Computed values

PET-OMAD-S (machine-learned potential) predicts that ordered In₀.₂₅Ga₀.₇₅Sb₀.₅As₀.₅ (#160) (at 8 GPa) has a stiffness matrix element C44 of 21.04 GPa, a Voigt-Reuss-Hill Poisson ratio ν_VRH of 0.366, a longitudinal sound velocity v_l (polycrystalline) of 4.466 km s⁻¹, an isotropic aggregate V_S of 2.052 km s⁻¹ and a Θ_D (elastic) of 238.6 K.

LDA (VWN) predicts that Pd₂PtNi₉ (#123) (on the lattice of Fe2PtNi9) has a total magnetic moment per atom of 0.51 μB/atom.

MACE-MPA-0 (machine-learned potential) predicts that Mo₂CAs (#25) (remark: doubtful: it relaxed to a cell whose proportions differ from the given one's by over 8%) has a cell volume per atom of 13.3 Å³/atom.

In experiments on BaBiO3 (C2/m) at ambient pressure, the volume is 16.51 Å³/atom (diffraction). r²SCAN gives simple cubic barium bismuth oxide (at 8 GPa) a cell volume per atom of 15.8 Å³/atom.

MN15-L gives Sc2Ti2ReAl3 (I-4m2) a calculated band gap of 0.00 eV.

GLLB-SC predicts that CaK2Se2 (P-3m1) (+1.6% biaxial strain in the (10-10) plane, other dimensions held) has a calculated band gap of 4.66 eV.

PBEsol predicts that ordered MnSi₀.₅Ge₀.₅ (#4) (remark: without LO-TO splitting) has a highest optical phonon frequency at Γ of 451 cm-1.

PBEsol gives InPS₃ (#71) a n at 193 nm of 1.760, an extinction coefficient k at 193 nm of 1.825 and an orientationally averaged refractive index in the long-wavelength limit of 2.893.

MS-B86bl gives Ti₅Mo₄ (#164) (-1.2% biaxial strain in the (10-10) plane) a mean density of states in a window of roughly ±0.2 eV centred on E_F of 1.117 states/eV per atom.

MGGAC predicts that MnFe (Pm-3m) has a total magnetic moment per atom of 1.52 μB/atom.

In experiments on ScVO4 (I41/amd), the optical gap is 3.49 eV (77 K, lowest band of the luminescence excitation spectrum). M06-SX gives zircon-type scandium orthovanadate a calculated E_g (direct) of 4.877 eV.

HSE06 predicts that FeSeO (#14) (+1.2% biaxial strain in the (100) plane) (remark: doubtful: the k-points may have missed a band edge, or a crossing of bands) has a calculated band gap of 3.03 eV.

PBEsol+DMFT gives BaFeRhO₆ (#149) (at 4.5 GPa) a maximum long-time d-shell magnetic moment in the paramagnetic phase of 2.256 μB and a max. instantaneous d moment of 2.710 μB.

MACE-MPA-0+D3(BJ) (machine-learned potential) gives LiTaS₃ (#62) a wavenumber of the lowest-lying optical phonon at the Brillouin zone centre (negative if imaginary) of -145.9 cm-1.

PET-OMat-S (machine-learned potential) gives MnZn₄Sn (#160) (remark: doubtful) a cell volume per atom of 16.9 Å³/atom.

HSE06 gives PtCoGeSi (#99) (on the lattice of PtTiGeSi) a bulk modulus of 78 GPa.

PBEsol predicts that NbRuGe (#187) has a formation energy from the elements of -0.43 eV/atom.

HSE06+D3(BJ) gives HfSnSe₂Te₂ (#8) (on the lattice of HfTiSe2Te2) a mean density of states in a window of roughly ±0.2 eV centred on E_F of 0.195 states/eV per atom.

WC predicts that BiSbO₄ (bismuth antimonate) (#141) (remark: doubtful: it includes the strain energy of another functional's geometry) has a formation energy from the elements of -1.21 eV/atom.

SG4 gives PdPt₂Sb₂ (#166) (-1% uniaxial strain along [11-20]) a mean density of states in a window of roughly ±0.2 eV centred on E_F of 0.362 states/eV per atom, a strain energy E_s of 0.327 meV per atom and a uniaxial stress (+ tensile, − compressive) of -0.542 GPa.

LDA predicts that C₃₄H₂₂S₄ (#12) (at 1.5 GPa) has a hole conductivity effective mass (directional harmonic mean) of 0.953 mₑ.

PBEsol gives MnWB (#127) a formation energy from the elements of -0.35 eV/atom.

Experimentally, URhAl (P-62m) has a volume of 18.79 Å³/atom (diffraction). PBEsol predicts that URhAl (P-62m) has a cell volume per atom of 17.9 Å³/atom.

r²SCAN predicts that FeB-type TiSi (Pnma) (+4.5% shear strain between [010] and [001]) has an avg. NN distance r_NN of 2.448 Å, a shortest bond length from Ti to its first coordination sphere of 2.543 Å and a longest Ti–neighbour distance in the first coordination sphere of 2.753 Å.

Experiment gives SiS2 (I-42d) a volume of 21.34 Å³/atom (diffraction). LDA gives CdI2-type SiS2 (P-3m1) a cell volume per atom of 17.4 Å³/atom.

PET-OMat-S (machine-learned potential) predicts that CaCoNiGe₂ (#119) has a stiffness matrix element C44 of 54.24 GPa, a Voigt-Reuss-Hill Poisson ratio ν_VRH of 0.308, a longitudinal sound velocity v_l (polycrystalline) of 4.748 km s⁻¹, an isotropic aggregate V_S of 2.502 km s⁻¹ and a Θ_D (elastic) of 326.9 K.

r²SCAN predicts that AgCuCdSiS₄ (#82) has a cell volume per atom of 20.6 Å³/atom.

PBEsol gives VRuCoNi (#47) a total magnetic moment per atom of 0.16 μB/atom.

PBEsol+DMFT predicts that VAu2 (Cmcm) has a maximum long-time d-shell magnetic moment in the paramagnetic phase of 2.299 μB and a max. instantaneous d moment of 2.777 μB.

r2SCAN+D3(BJ) predicts that ordered ZrSe₂.₅S₀.₅ (#6) has a cell volume per atom of 23.4 Å³/atom.

r²SCAN predicts that FeCo₄Sn₅ (#123) has a total magnetic moment per atom of 0.46 μB/atom.

PBEsol predicts that ScTi2Cr3 (P4/mmm) (remark: not the ground state) has a cell volume per atom of 14.7 Å³/atom.